DFT results

When rutile iridium oxide ((110)-plane biaxial strain: -1.2%) is calculated with GGA-PBEsol, the volume per atom is 10.3 Å³/atom. When unstrained IrO2 (P42/mnm) is measured, the volume is 10.68 Å³/atom (diffraction).

When GaZnCuSe3 (Cm, No. 8) is calculated with r²SCAN, the a-axis length is 13.15 Å, the cell length b is 3.971 Å, the c is 5.631 Å, the calculated density is 5.442 g cm⁻³, the mean nearest-neighbour (NN) spacing is 2.403 Å and the conventional unit cell angle β is 115.3 degrees.

When Ga2Te5 (digallium pentatelluride) (I4/m, No. 87) (uniaxial strain ε = +2.25% along [100]) is calculated with MACE-MPA-0 (machine-learned potential) (remark: without LO-TO splitting), the highest phonon wavenumber at q = 0 (without LO–TO splitting) is 203 cm⁻¹.

We ran HSE06 on Zn6Cu2Ag2LuLa (Imm2, No. 44) ((010)-plane biaxial strain: +1.6%) and found that its volume per atom is 18.2 Å³/atom.

When TaC (tantalum carbide) (P-62m, No. 189) (using the TaN cell parameters) is calculated with r²SCAN, the lowest ω_opt(Γ) (< 0 if imaginary) is 93.37 cm⁻¹.

We ran BEEF-vdW on InAgPtSc (F-43m, No. 216) and found that its lowest ω_opt(Γ) (< 0 if imaginary) is 75.05 cm⁻¹.

We ran HSE06 on IrSi2 (Cmce, No. 64) and found that its calculated band gap is 0.00 eV.

We ran PET-OMAD-S (machine-learned potential) on TlLi3 (Fm-3m, No. 225) ((111)-plane biaxial strain: -0.5%) (remark: without LO-TO splitting) and found that its highest phonon wavenumber at q = 0 (without LO–TO splitting) is 349 cm⁻¹.